Computed values

PET-MAD-S 1.6 (machine-learned potential) gives Y_Ga⁰ (site 3 of 3) in intermetallic Y4Ga3Al (No. 25) (32-atom cell, from the pure elements) a formation enthalpy of 2.88 eV.

DFT-HSE06 gives a two-dimensional (2D) nanosheet of Sn5Ge3O8 (No. 25) (2 layers) (remark: doubtful) a valence band maximum below the vacuum level of 4.68 eV.

DFT-PBEsol gives intermetallic CaMgPd (No. 62) a formation energy per atom of -0.58 eV atom⁻¹.

WC predicts that Au_Ge in scheelite-type hafnium germanate (1 in 4) has a total spin magnetic moment of the cell of 1 Bohr magnetons and a maximum atom-resolved spin moment of 0.364 Bohr magnetons.

PBEsol+DMFT gives Sr_Y in intermetallic YFePd6 (No. 123) (1 in 4) a maximum long-time d-shell magnetic moment in the paramagnetic phase of 3.036 Bohr magnetons and a highest instantaneous on-site magnetic moment of the d electrons of 3.138 Bohr magnetons.

DFT-HSE06 predicts that a two-dimensional (2D) nanosheet of hafnium tin platinum selenide (Hf2Sn2PtSe10) has a calculated largest energy gap near the Fermi level of 1.554 eV and a calculated E_LUMO − E_HOMO of 1.554 eV.

rev-vdW-DF2 predicts that LaOAt (No. 129) has a formation energy per atom of -2.93 eV atom⁻¹.

DFT-r2SCAN predicts that the (010) surface of La2WN4 (Fddd) (13.3 Å film) has an electron affinity of 2.80 eV.

mBEEF predicts that a (11-20) slab of rubidium chromium selenide (RbCrSe2) (No. 166) (7.6 Å film) has a maximum atom-resolved spin moment of 3.326 Bohr magnetons.

r2SCAN+SOC gives a (100) slab of intermetallic TiTa (No. 129) (4.9 Å film) a density of states within about 0.2 eV of the Fermi energy of 1.210 states/eV per atom.

SOGGA predicts that Lu_Ta in beta-TaNO (6.25% Lu) (remark: doubtful: the moment doesn't fit the electron count, so bands are partly filled on this k-mesh) has a total spin magnetic moment of the cell of 1.092 Bohr magnetons and a maximum atom-resolved spin moment of 0.148 Bohr magnetons.

PET-OMat-S (machine-learned potential) predicts that magnesium cadmium zinc sulfide (MgCdZnS3) (No. 44) has a mean atomic volume of 23.1 Å^3/atom.

DFT-HSE06 predicts that a neutral Cu vacancy in IrRhCuSi (F-43m) (32-atom cell) (remark: doubtful: the average over energy may be far from the value at the Fermi level itself, and can even change the other way) has a density of states within about 0.4 eV of the Fermi energy of 0.268 states/eV per atom.

DFT-r2SCAN predicts that a (11-20) slab of lanthanum palladium nickel antimonide (La2PdNiSb2) (No. 187) (6.7 Å film) has a valence band maximum below the vacuum level of 3.83 eV.

HLE16 gives a (001) slab of barium molybdate (No. 11) (14.9 Å film) a calculated direct band gap of 3.931 eV. In experiments on BaMoO4 (I41/a), the optical gap is 4.43 eV (at an unstated temperature, by optical absorption, on a single crystal).

HISS predicts that CaAu2GaGe (P4/nmm) has a density of states within about 0.4 eV of the Fermi energy of 0.338 states/eV per atom.